With r2SCAN+rVV10, we obtain for rock-salt strontium oxide [Fm-3m] a cell volume per atom of 17.0 Å³ per atom. In experiments on it, the volume is 14.99 Å³/atom (diffraction).

With PET-OMAD-S (machine-learned potential), we obtain for hexagonal AlGaTi [P-6m2] a cell volume per atom of 15.4 Å³ per atom.

With LDA, we obtain for orthorhombic ordered Ge0.25Si0.75 [Cmcm] (-1.5% biaxial strain in the (001) plane) a cell volume per atom of 19.9 Å³ per atom.

With PET-OMat-S (machine-learned potential), we obtain for tetragonal CaMn2Sn2 [I4/mmm] a cell volume per atom of 23.3 Å³ per atom.

Calculations on tetragonal Co4Zn [I4/m] (at 12 GPa) with r2SCAN yield a cell volume per atom of 10.6 Å³ per atom.

With PET-MAD-S 1.6 (machine-learned potential), we obtain for tetragonal GaN4PZn2 [I-4] (+1% biaxial strain in the (001) plane) a cell volume per atom of 10.7 Å³ per atom.

Calculations on orthorhombic Ni5Ti [Cmmm] (-1% uniaxial strain along [001]) with SOGGA yield a cell volume per atom of 10.8 Å³ per atom.

With PBEsol, we obtain for tetragonal ordered Mg0.8Zn0.2S [I4/m] a cell volume per atom of 17.1 Å³ per atom.